Computed values

compound	space group	theory	result	measured
Sc3GaO6	No. 148	Boltzmann equation in r2SCAN	coherence fraction κ_C/(κ_P + κ_C) at 300 K from r2SCAN BTE calculations 6.36 %; κ_ph anisotropy ratio (max/min, 300 K, r2SCAN-BTE) 1.09; minimum over directions of the lattice thermal conductivity κ_l at 300 K from r2SCAN Boltzmann transport 12.03 W/(m K); r2SCAN average phonon linewidth-to-frequency ratio at 300 K 1.5 %; r2SCAN BTE lattice thermal conductivity at 300 K, averaged over x, y and z 12.73 W/(m K)	-
β-gallium monoselenide	No. 194	r2SCAN+rVV10	r2SCAN phonon thermal conductivity in the a direction at 300 K from Boltzmann transport theory 26.56 W/(m K); κ_L along b at 300 K (r2SCAN, phonon BTE) 26.56 W/(m K); r2SCAN BTE lattice thermal conductivity along c at 300 K 1.76 W/(m K); thermal-conductivity-weighted median phonon mean free path at 300 K from r2SCAN BTE calculations 136.3 nm; direction-averaged phonon thermal conductivity of the isotopically pure crystal at 300 K from the Boltzmann transport equation with r2SCAN 19.26 W/(m K); relative weight of four-phonon processes in the scattering of heat-conducting phonons at 300 K (r2SCAN Boltzmann transport) 9.7 %	GaSe (P-6m2): thermal conductivity 2 W/(m K) (single crystal, along c, 300 K, read from curves of Guseinov & Rasulov 1966); GaSe (phase not stated): thermal conductivity 9 W/(m K) (in the basal plane)
Hf2C	No. 164	r²SCAN	cell volume per atom 16.5 Å³ per atom	-
LaBiO2I2	No. 51	DD-r2SCANH with spin-orbit coupling	offset of the lowest direct gap above the band gap computed with DD-r²SCANH 0.08 eV	-